Computed values

[PBE] In2GaP3 in P3m1, +1.5% uniaxial strain along [0001]: calculated smallest direct gap = 0.537 eV
[LDA] Sr2ZrTiO6 in Amm2, started as Amm2: calculated smallest direct gap = 3.158 eV
[HSE06@PBE] HfZrSr2O6 in I4/m, No. 87: calculated smallest direct gap = 5.705 eV
[optB86b-vdW] Ta2O5 in Cmmm, +2% uniaxial strain along [010]: calculated smallest direct gap = 2.877 eV [experimental value: unstrained Ta2O5 (Amm2): band gap 4.0 eV (powder, diffuse reflectance)]
[optB88-vdW] ordered Si0.5Ge0.5 in P3m1, No. 156: calculated smallest direct gap = 0.431 eV
[r2SCANh] TiHfMgSrO6 in Pmm2, No. 25: calculated smallest direct gap = 4.153 eV
[GFN1-xTB (tight binding)] α-silicon nitride, under biaxial strain of -2.25% in the (0001) plane: calculated smallest direct gap = 5.146 eV [experimental value: unstrained Si3N4 (P31c): optical gap 5.6 eV (powder, diffuse reflectance edge)]
[PBEsol+U] titanium dioxide (TiO2) in Pnma, No. 62, (010) biaxial strain, ε∥ = +2%, ε⊥ = 0: calculated smallest direct gap = 3.192 eV [experimental value: unstrained TiO2 (anatase, I41/amd): smallest direct gap 3.5 eV]
[GW (G0W0 from PBE)] CsCl-type CsI in Pm-3m: calculated smallest direct gap = 5.898 eV [experimental value: band gap 6.2 eV]
[PBE0@PBE] Na6Cl5Br in Cmmm, No. 65, under biaxial strain of -1% in the (010) plane: calculated smallest direct gap = 6.870 eV
[PBEsol] Zr2GeSiO8 in I-4: calculated smallest direct gap = 4.237 eV
[rev-vdW-DF2] GeBi4Te7 in P-3m1, +4.5% shear strain between [1-100] and [0001]: calculated smallest direct gap = 0.351 eV [experimental value: unstrained GeBi4Te7 (P-3m1): band gap 0.21 eV (electrical resistivity)]